Simulation summary

B2CoMn in Pmc21 by r2SCAN meta-GGA → net moment 0.58 μB/atom; vs experiment: Co0.5Mn0.5B (alloy, Pnma): saturation moment per atom 0.4245 μB (VSM)